When zinc-blende CdTe (+1.2% biaxial strain in the (001) plane) is calculated with PBE, the electron band mass is 0.05 mₑ. When unstrained CdTe (zincblende, F-43m) is measured, the electron mass is 0.11 m_e (300 K).
We ran PBEsol on GaAl2N3 (I4/mmm, #139) (+3% uniaxial strain along [100]) and found that its electron band mass is 0.35 mₑ.
We ran optB88-vdW on AlBN2 (P-4m2, #115) and found that its electron band mass is 0.42 mₑ.
When BeZnS2 (P-4m2, #115) (+1% uniaxial strain along [100]) is calculated with PW91 (remark: doubtful), the electron band mass is 0.41 mₑ.
We ran PBE on rock-salt NaI (at 1.5 GPa) and found that its electron band mass is 0.27 mₑ.
When GaBP2 (P3m1, #156) is calculated with PBEsol (remark: doubtful: the gap is so narrow that the bands may be inverted), the electron band mass is 0.31 mₑ.
We ran GLLB-SC on wurtzite ZnS (P63mc, #186) and found that its electron band mass is 0.21 mₑ. As measured, it has an electron mass of 0.28 m_e (experimental value quoted from Madelung's 1992 compilation).
When RbSnAs (P63mc, #186) is calculated with PBEsol, the electron band mass is 0.15 mₑ.
When K2PdBr4 (P4/mmm, #123) (+1% uniaxial strain along [001]) is calculated with WC, the electron band mass is 0.78 mₑ.
We ran PBE+D3(BJ) on HAlO2 (Pmn21, #31) and found that its electron band mass is 0.39 mₑ.
We ran PBE on NaCl-type SrS (-0.75% biaxial strain in the (001) plane) (remark: doubtful) and found that its electron band mass is 0.41 mₑ.
We ran SCAN on KSe3Br (R3m) (remark: doubtful) and found that its electron band mass is 6.22 mₑ.